DFT results

| Compound | Space group | System | Theory | Remark | Result | observed |
|---|---|---|---|---|---|---|
| BiCdClO2 | - | 2D slab | RPBE+D3 | - | E_vac − E_CBM 3.23 eV | - |
| InAl2P3 | Cmc21 | - | DFT (PBE) | - | computed bandgap 1.82 eV | - |
| R8 Ge | R-3 | neutral H interstitial, under +1% of biaxial strain in the (0001) plane, 32-atom cell | DFT (PBE) | - | density of states within about 0.4 eV of the Fermi energy 0.217 states/eV per atom | - |
| titanium cobalt antimonide | #160 | cobalt-site iron, ε_biaxial = -2%, strain plane (111) in the ordered-cell basis, Fe doping level 12.5% | DFT (PBEsol) | - | unit cell dimension a 4.031 angstrom; c 10.30 angstrom; mean dopant-site bond length (CN = 8) 2.496 angstrom; relative change in volume per atom 0.461 % | - |
| InAl2BP4 | P3m1 | (11-20) surface, 7.5 Å film | PBEsol+D3 | doubtful: it includes the strain energy of another functional's geometry | surface energy 0.63 J m⁻² | - |
| Na2SeO4 | Fddd | neutral Se vacancy, 28-atom cell, from the pure elements | DFT (r2SCAN) | - | defect formation enthalpy ΔHf 10.59 eV | - |
| AsI3P3Sb3 | - | 2D slab | DFT (PBEsol) | doubtful: it includes the strain energy of another functional's geometry | alloy formation energy referenced to the corresponding As4P3I3 and Sb4P3I3 sheets 1.614 meV/atom | - |
| LaNaO12Sr2Ti4 | #111 | - | HSE06+D3(BJ) | - | computed largest spacing between adjacent energy levels near the Fermi level 3.326 eV; computed E_gap (HOMO-LUMO) 3.326 eV | - |
| Mo2Re2S10W | #8 | 2D slab, 1 monolayer | DFT (PBE) | doubtful: it includes the strain energy of another functional's geometry | enthalpy of formation -0.70 eV/atom | - |
| chalcopyrite CuInS2 | I-42d | - | DFT (r2SCAN) | - | cell volume per atom 21.2 Å³/atom | volume 21.04 Å³/atom (diffraction) |
| CdTe5Zn4 | #119 | - | bond-order (force field) | - | cell volume per atom 28.6 Å³/atom | - |
| Mo3O12W | #6 | - | DFT (LDA) | doubtful: it includes the strain energy of another functional's geometry | enthalpy of formation -2.27 eV/atom | - |